Calculated properties

PBE0 gives CrF2 (P2_1/c, no. 14) a volume of 13.3 Å³/atom. Measurements on it find a volume of 12.96 Å³/atom (diffraction).
DFT (r2SCAN) predicts that MgTiF6 (R-3, no. 148) has a volume of 13.2 Å³/atom.
DFT (r2SCAN) gives Rb2Co3S4 (Ibam, no. 72) a volume of 22.8 Å³/atom.
DFT (r2SCAN) predicts that orthorhombic TlTcO4 (Pnma) has a volume of 17.4 Å³/atom.
DFT (r2SCAN) predicts that KInSn2 (Cmcm) has a volume of 33.9 Å³/atom.
DFT-PBE gives CoPt2Zn (I4/mmm, no. 139) a volume of 14.1 Å³/atom.
DFT (r2SCAN) predicts that TiV2O6 (P4_2/mnm, no. 136) has a volume of 10.0 Å³/atom.
DFT (r2SCAN) gives Nb2O3 (P4/m) a volume of 12.1 Å³/atom.
DFT (r2SCAN) gives ZnThN2 (P4/nmm, no. 129) a volume of 14.8 Å³/atom.
DFT (r2SCAN) gives Mg2Ni20B7 (Fm-3m) a volume of 9.6 Å³/atom.
DFT (r2SCAN) gives LiAlSi3O8 (C2, no. 5) a volume of 13.5 Å³/atom.
r2SCAN+U predicts that Ca2CrCl6 (C2, no. 5) has a volume of 35.7 Å³/atom.